DFT results

According to LDA (VWN), a free-standing 2D crystal of MoS2 (+0.8% in-plane biaxial strain) has a calculated band-gap energy of 1.69 eV.

At the PET-OMat-S (machine-learned potential) level, trigonal WMo2 [P-3m1] (uniaxial strain ∥ [0001]: +3%, transverse dimensions constant) shows a lowest optical phonon frequency at Γ (imaginary shown as negative) of 174.4 cm^-1.

According to LDA, β-Sn3N4 has a mean atomic volume of 15.9 Å³/atom.

At the PBE level, NiAs-type MoN [P6_3/mmc] ([11-20] axis strained uniaxially by +1.5%) shows a mean atomic volume of 10.2 Å³/atom. Measurements on unstrained MoN (P63mc) find a volume of 10.01 Å³/atom (diffraction).

At the LDA level, hexagonal WMoN2Br2 [P-6m2] (pressurized to 5 GPa) shows a DOS within ~0.2 eV of EF of 0.581 states/eV per atom.

According to PBEsol, Ti2SiV [P4/mmm] has a DOS within ~0.2 eV of EF of 1.047 states/eV per atom.

At the PET-OMAD-S (machine-learned potential) level, In2GaSb3 [I-4m2] shows a GH of 22.11 GPa, an E_Hill of 56.84 GPa, an elastic modulus C11 of 77.56 GPa, an elastic modulus C12 of 20.98 GPa, an elastic modulus C13 of 34.73 GPa and an elastic modulus C33 of 61.62 GPa.

According to PBEsol, monoclinic Fe7Co [P2/m] ([010] axis strained uniaxially by -1%) has a lattice parameter a of 2.425 Å, a b-axis lattice constant of 3.910 Å, a c-axis lattice parameter of 9.203 Å, a ρ_calc of 8.592 g/cm³, a mean nearest-neighbour (NN) spacing of 2.405 Å and a shortest bond length from Co to its first coordination sphere of 2.405 Å.

According to PBEsol, orthorhombic Sc2PCl [Fmmm] (pressurized to 6 GPa) has a DOS within ~0.2 eV of EF of 0.571 states/eV per atom.

At the revPBE level, a free-standing 2D crystal of V3GeSe8 (remark: doubtful) shows a DOS within ~0.2 eV of EF of 0.516 states/eV per atom and a spin polarization near the Fermi level of 14.29 %.

At the r2SCAN level, rhombohedral ordered Cd0.5Zn0.5O [R3m] (constrained to the MgZnO2 lattice) shows a calculated direct band gap of 0.325 eV.

At the PBE level, monoclinic GeSi2 [C2/c] (-3.6% (001) biaxial strain, out-of-plane dimension fixed) (remark: doubtful) shows a strain energy per atom of 39.38 meV per atom.